1. Sc5Se6 (C2/m, No. 12): r²SCAN V/N 21.9 Å³ per atom
2. Sc2SbS (R-3m, No. 166): r²SCAN V/N 21.3 Å³ per atom
3. ordered InSb0.25As0.75 (P-43m, No. 215): r2SCAN+rVV10 V/N 29.7 Å³ per atom
4. La3NS3 (Pnma): r²SCAN V/N 24.3 Å³ per atom
5. MgHfN2 (I4_1/amd, No. 141): r²SCAN V/N 11.1 Å³ per atom
6. Fe3Rh (Fm-3m, No. 225): r²SCAN V/N 12.6 Å³ per atom
7. Cu2MnAl Heusler alloy: r²SCAN V/N 12.9 Å³ per atom [experimental value: volume 13.17 Å³/atom (diffraction)]
8. BaCuTe2 (P2_1/c, No. 14): r²SCAN V/N 30.2 Å³ per atom